r2SCAN run on α-Bi₂O₅Se (Aem2) finished: mean atomic volume = 16.2 A^3/atom [measured: volume 15.91 Å³/atom (293 K, diffraction)]
PBE+D3 run on VAlTe₂O₈ (P2₁/c) finished: mean atomic volume = 12.9 A^3/atom [measured: volume 13.05 Å³/atom (298 K, diffraction)]
r2SCAN-L run on rock-salt NaBr (Fm-3m) finished: formation energy from the elements = -1.75 eV/atom [measured: formation enthalpy -361 kJ/mol, or -1.871 eV/atom (compiled standard enthalpy)]
revPBE+D3 run on LiYF4 (I41/a) finished: mean atomic volume = 12.2 A^3/atom [measured: volume 11.93 Å³/atom (diffraction)]
r2SCAN+rVV10 run on KAsSe₂ (Cc) finished: atomization energy per atom = 3.06 eV/atom
CAM-B3LYP run on RbAuCl4 (C2/c), on the r2SCAN+rVV10 structure finished: theoretical electronic band gap = 6.17 eV [measured: optical gap 2.37 eV (layered ABX4 type, monoclinic, powder absorption spectroscopy)]
PBEsol run on Mn₃Sm₂Sb₄S₁₂ (C2/m) finished: formation energy from the elements = -0.78 eV/atom
LAK run on vacancy-ordered double perovskite SnRb₂Br₆ finished: mean atomic volume = 34.1 A^3/atom